| Compound | Space group | Case | experiment | Method | Remark | Result |
|---|---|---|---|---|---|---|
| RbNaMg$_{2}$As$_{2}$ | P4mm, No. 99 | at the lattice parameters of KNaMg$_{2}$As$_{2}$ | - | MN15 | - | calculated smallest direct gap 2.958 eV |
| TaMo$_{2}$ | Fd$\bar{3}$m, No. 227 | - | - | DFT-PBEsol | - | lowest optical phonon at the zone centre (negative if imaginary) 109.0 cm⁻¹ |
| monoclinic ordered YAgTe₀.₅S₀.₅Se | #8 | - | - | DFT-r2SCAN | - | volume 25 Å³ per atom |
| NaRhS$_{2}$ | P$\bar{3}$m1, No. 164 | - | - | B1WC | - | calculated band gap 2.1 eV |
| OF$_{2}$ | I4$_{1}$/amd, No. 141 | pressurized to 0.5 GPa | - | DFT-r2SCAN | - | calculated band gap 3.9 eV |
| MgCdZnSe$_{3}$ | Imm2, No. 44 | - | - | rev-vdW-DF2 | - | calculated band gap 1.2 eV |
| corundum Ir$_{2}$O$_{3}$ | - | - | - | MACE-MPA-0 (machine-learned potential) | - | shear modulus (Hill average) 38.20 GPa; Young's modulus (Hill average) 109.4 GPa; elastic constant C11 345.3 GPa; elastic constant C12 283.5 GPa; elastic constant C13 250.6 GPa; elastic constant C33 252.8 GPa |
| CaZn$_{2}$TeO$_{6}$ | R3, No. 146 | - | - | DD-r2SCANH | - | calculated smallest direct gap 5.190 eV |
| rock-salt PbSe | - | - | band gap 0.27 eV (powder, diffuse reflectance) | B3LYP | - | calculated band gap 1.5 eV |
| VMnGa | I4mm, No. 107 | at the lattice parameters of VMnAl | - | DFT-HSE06 | without LO-TO splitting | top optical phonon 397 cm⁻¹ |
| Al3In2P4Sb | P1 | - | - | DFT-HSE06 | - | density 3.853 g/cm³; mean distance to the nearest neighbour 2.437 Å; lattice constant a 5.781 Å; lattice constant b 7.039 Å; lattice constant c 7.057 Å; mean distance from In to its 4 nearest neighbours 2.588 Å |
| NaHS | I4/m, No. 87 | -2.4% equibiaxial strain in (001) | - | DFT-r2SCAN | - | strain normal to the (001) plane 0.261 % |